Q: What does PBEsol+DMFT give for TiScP [#129]?
A: The calculated band gap is 0.00 eV.

Q: What does DD-RSH-CAM give for ordered CsGaBr1.5Cl1.5 [#1]?
A: The calculated band gap is 6.41 eV.

Q: What does HSE give for AgNi3 [#12] (remark: doubtful: the cell isn't fully relaxed)?
A: The calculated band gap is 0.00 eV.

Task: estimate the sX-LDA result for CuAu-ordered AlCuSe2 [#115] (ε_[110] = +1.6%, uniaxial).
Answer: calculated band gap 1.81 eV
In the lab, unstrained AlCuSe2 (chalcopyrite, I-42d) shows a band gap of 2.67 eV (298 K).

Task: estimate the HSE result for HfO2 [#137] (under 5 GPa).
Answer: calculated band gap 6.38 eV
As measured, HfO2 (phase not stated) at ambient pressure has a band gap of 5.6 eV.

Q: What does HSE12s give for Sr2Ag2Al [Immm]?
A: The calculated band gap is 0.00 eV.

Q: What does GGA-PBEsol give for epsilon-SnCu3 [#59] ((010) in-plane biaxial strain of -2.4%)?
A: The calculated band gap is 0.00 eV.
When unstrained SnCu3 (Cmcm) is measured, the band gap is 0 eV (metallic, no gap).

Task: estimate the r²SCAN result for Zn3BeTe4 [#156].
Answer: calculated band gap 2.09 eV

Q: What does HSE give for ordered In0.75Al0.25Bi [#160] (cell parameters taken from In3AlSb4)?
A: The calculated band gap is 0.00 eV.

Task: estimate the AM05 result for Ga2In4Sb3As3 [#156].
Answer: calculated band gap 0.00 eV

Q: What does r²SCAN give for wurtzite GaN [P63mc]?
A: The calculated band gap is 2.30 eV.
In the lab, it shows a band gap of 3.4 eV (hexagonal).

Task: estimate the vdW-DF-C09 result for TiGeSi [#43].
Answer: calculated band gap 0.00 eV

Q: What does HSE give for AlNiTa [#74]?
A: The calculated band gap is 0.00 eV.

Task: estimate the BEEF-vdW result for ordered Sr0.5Ca0.5AgCuSi2 [#21].
Answer: calculated band gap 0.00 eV

Task: estimate the evGW0@PBEsol result for Cd2As3P [C2].
Answer: calculated band gap 0.83 eV

Q: What does HSE give for AlB4N5 [#82] ((001) in-plane biaxial strain of +1.5%)?
A: The calculated band gap is 5.25 eV.

Task: estimate the r2SCAN+SOC result for Ru4LaCaP4 [#65].
Answer: calculated band gap 0.00 eV

Task: estimate the HSE result for Ba2ScO3 [Immm] (+1.5% uniaxial strain along [001], other dimensions held).
Answer: calculated band gap 0.00 eV

Task: estimate the HSE result for ordered AgIn0.5Ga0.5Te0.5Se1.5 [#1].
Answer: calculated band gap 1.13 eV

Q: What does rev-vdW-DF2 give for CuY2Te [#160]?
A: The calculated band gap is 0.00 eV.

Q: What does HSE give for Sn3S5Se [R3]?
A: The calculated band gap is 2.11 eV.

Task: estimate the HSE result for CsMgAgS2 [Cmme] (+3% biaxial strain in the (010) plane).
Answer: calculated band gap 3.39 eV

Q: What does HSE give for LiAg2AsSe4 [#82]?
A: The calculated band gap is 1.44 eV.

Q: What does DD-RSH-CAM give for ordered K0.75Rb0.25Cl [#65]?
A: The calculated band gap is 9.01 eV.

Q: What does r2SCAN+SOC give for B20 ReSi?
A: The calculated band gap is 0.00 eV.
When it is measured, the band gap is 0 eV (FeSi type, a metal, no gap).

Task: estimate the MS1 result for Ni4CuRh3 [#123] (cell parameters taken from Rh3CuAl4).
Answer: calculated band gap 0.00 eV

Task: estimate the HSE result for ZnCuMg [#74].
Answer: calculated band gap 0.00 eV

Q: What does AK13 give for In6P3BiSb2 [#156]?
A: The calculated band gap is 0.00 eV.

Q: What does HSE give for ZnHg2PbS4 [#121] (cell parameters taken from CdHg2ZnS4)?
A: The calculated band gap is 1.45 eV.

Q: What does GGA-PBEsol give for SnAu4Ag [#216]?
A: The calculated band gap is 0.00 eV.

Q: What does HSE give for ordered Cd0.4Hg0.4Zn0.2S [#44]?
A: The calculated band gap is 1.36 eV.

Q: What does HSE give for GdTeSe2O [P4/nmm] (on the lattice of LaTeSe2O)?
A: The calculated band gap is 0.00 eV.